Simulation summary

Compound  Symmetry  Case  Theory  Remark  Result  lab value
AlPO4  I-4, #82  -  r2SCAN  -  softest optical mode frequency at q = 0 (negative if unstable) 126.9 1/cm; mean clamped-ion dielectric constant 2.093; polarization-averaged long-wavelength refractive index 1.447; ne − no 0.003  AlPO4 (P3221): electronic permittivity 2.35 (along c, optical value quoted from Weber's handbook); AlPO4 (berlinite, hexagonal, P3121): refractive index 1.529 (at 589 nm)
MgZn2Se3  P3m1, #156  -  PBEsol  -  softest optical mode frequency at q = 0 (negative if unstable) 29.64 1/cm  -
YSc2In2N5  Imm2, #44  (001) in-plane biaxial strain of +2%, no out-of-plane cell relaxation  LDA  -  softest optical mode frequency at q = 0 (negative if unstable) 87.66 1/cm  -
BaSnO2  P4mm, #99  -  rVV10  -  softest optical mode frequency at q = 0 (negative if unstable) 125.8 1/cm  -
GeSi3C3Sn  Pmm2, #25  -  PET-MAD-S 1.6 (machine-learned potential)  -  softest optical mode frequency at q = 0 (negative if unstable) 104.9 1/cm  -
GeSSe  P3m1, #156  -0.5% uniaxial strain parallel to [1-100]  PBE+D3  -  softest optical mode frequency at q = 0 (negative if unstable) 142.2 1/cm  -
MnCoPd3Ni3  P-4m2, #115  -  PET-OMat-S (machine-learned potential)  -  softest optical mode frequency at q = 0 (negative if unstable) 106.3 1/cm  -
LuGaPAs  Pmm2, #25  ε_biax = +0.8% in the (010) plane  PET-OMat-S (machine-learned potential)  -  softest optical mode frequency at q = 0 (negative if unstable) 57.99 1/cm  -
defect chalcopyrite CdAl2Se4  I-4  +2.4% biaxial strain in the (001) plane, other dimensions held  PBEsol  -  softest optical mode frequency at q = 0 (negative if unstable) 63.39 1/cm; mean clamped-ion dielectric constant 6.309; polarization-averaged long-wavelength refractive index 2.512  -
InBSb2  P-4m2, #115  ε_biax = +1% in the (001) plane  PBE  -  softest optical mode frequency at q = 0 (negative if unstable) 44.77 1/cm  -
ZrNi6Si6  P6/mmm  -  GFN1-xTB (tight binding)  -  softest optical mode frequency at q = 0 (negative if unstable) -109.2 1/cm  -
Ga3AlN3P  P3m1, #156  -  PET-OMAD-S (machine-learned potential)  -  softest optical mode frequency at q = 0 (negative if unstable) 81.64 1/cm  -
HfSiC2  P3m1, #156  -  r2SCAN  -  softest optical mode frequency at q = 0 (negative if unstable) 37.84 1/cm  -
ZrNbCN  P4/mmm  +3.6% biaxial strain in the (001) plane  PET-OMat-S (machine-learned potential)  -  softest optical mode frequency at q = 0 (negative if unstable) 181.6 1/cm  -
GeSi3  R3m, #160  ε_biax = -1.2% in the (0001) plane  MACE-MPA-0 (machine-learned potential)  -  softest optical mode frequency at q = 0 (negative if unstable) 102.5 1/cm  -
Bi2RuScO6  P4/mmm, #123  -  SevenNet-l3i5 (machine-learned potential)  -  softest optical mode frequency at q = 0 (negative if unstable) -265.5 1/cm  -
hcp Ni  P63/mmc  -  MEAM (force field)  -  softest optical mode frequency at q = 0 (negative if unstable) 156.5 1/cm  -
CsGeBrI2  P4/mmm, #123  -  PET-MAD-S 1.6 (machine-learned potential)  -  softest optical mode frequency at q = 0 (negative if unstable) -119.6 1/cm  -
BaCaTi2O6  Amm2  -  r2SCAN  -  softest optical mode frequency at q = 0 (negative if unstable) 23.42 1/cm; mean clamped-ion dielectric constant 5.315; polarization-averaged long-wavelength refractive index 2.305  -
ε-InSe  -  ε_biax = +1% in the (0001) plane  PET-OMAD-S+D3(BJ) (machine-learned potential)  -  softest optical mode frequency at q = 0 (negative if unstable) 24.09 1/cm  -
GeSi7  P-4m2  -3% biaxial strain in the (001) plane  revPBE  -  softest optical mode frequency at q = 0 (negative if unstable) 99.40 1/cm  -
wurtzite CdSe  P63mc  +0.8% biaxial strain in the (11-20) plane  PBE+D3(BJ)  -  softest optical mode frequency at q = 0 (negative if unstable) 27.69 1/cm  -
Ge3Sb4  P31c  -  PBEsol  -  softest optical mode frequency at q = 0 (negative if unstable) 21.92 1/cm  -
GaSe  -  two-dimensional structure  PET-OMat-S (machine-learned potential)  -  softest optical mode frequency at q = 0 (negative if unstable) 53.90 1/cm  -
TiSiC2  R3m, #160  -  MACE-MPA-0 (machine-learned potential)  -  softest optical mode frequency at q = 0 (negative if unstable) 137.1 1/cm  -
TiHfCN  P4/mmm, #123  +0.8% uniaxial strain parallel to [001]  r2SCAN  -  softest optical mode frequency at q = 0 (negative if unstable) 217.8 1/cm  -
NiCu2Al  Cmmm, #65  -  EAM (force field)  doubtful: it relaxed to a cell whose proportions differ from the given one's by over 8%  softest optical mode frequency at q = 0 (negative if unstable) 67.59 1/cm  -
HfN  P6_3/mmc, #194  -  PBEsol  -  softest optical mode frequency at q = 0 (negative if unstable) 133.0 1/cm  -
SrAuAs  P6_3/mmc, #194  ε_biax = -1.5% in the (10-10) plane  PBE  -  softest optical mode frequency at q = 0 (negative if unstable) 50.02 1/cm  -
trigonal Te  P3121  at 3 GPa  LDA  -  softest optical mode frequency at q = 0 (negative if unstable) 79.82 1/cm  -
Cd2HgS3  I-4m2  +2% biaxial strain in the (001) plane  PET-OMat-S+D3(BJ) (machine-learned potential)  -  softest optical mode frequency at q = 0 (negative if unstable) 33.37 1/cm  -
Ag4GeCS6  Cm  -  PBE  -  softest optical mode frequency at q = 0 (negative if unstable) 20.68 1/cm  -